DFT results

MACE-MPA-0 (machine-learned potential) predicts that MgMn₄S₆ (No. 148) has a cell volume per atom of 17.8 Å³/atom.
As measured, unstrained LiAlO2 (P41212) has a volume of 10.52 Å³/atom (diffraction). GGA-PBEsol predicts that LiAlO₂ (No. 92) (+0.5% (001) biaxial strain) has a cell volume per atom of 10.5 Å³/atom.
Measurements on CaCl2 (Pnnm) find a volume of 28.09 Å³/atom (diffraction). MACE-MPA-0 (machine-learned potential) predicts that rutile-type CaCl₂ has a cell volume per atom of 29.3 Å³/atom.
vdW-DF-cx gives ordered In₀.₅Al₀.₅As₀.₅Sb₀.₅ (No. 25) (under uniaxial strain of +3.6% in the [001] direction) a cell volume per atom of 29.5 Å³/atom.